crystal	symmetry	case	theory	remark	result	lab value
manganese mononitride	I4/mmm, #139	-	hybrid DFT (HSE06)	-	electronic DOS in a window of about ±0.4 eV centered on the Fermi energy 0.208 states/eV per atom; largest on-site spin moment 3.562 μB	MnN (theta-MnN, tetragonally distorted NaCl type, I4/mmm): ordered moment = 3.3 μB (for Mn, 300 K, neutron powder diffraction)
CCl3F3Si	C2/m, #12	+2.4% [100] uniaxial strain, lateral dimensions fixed	HSE06+D3	-	calculated minimum direct energy gap 7.945 eV	-
Cd3Zn4SSe6	Cm	+1.5% uniaxial strain along [010]	DFT (r2SCAN)	-	average volume per atom 24.8 Å3/atom	-
CsCrAs2S7	C2	-	DFT (r2SCAN)	not the ground state	directional harmonic mean hole mass ⟨1/m_h*⟩⁻¹ 3.931 m0; largest on-site spin moment 2.836 μB	-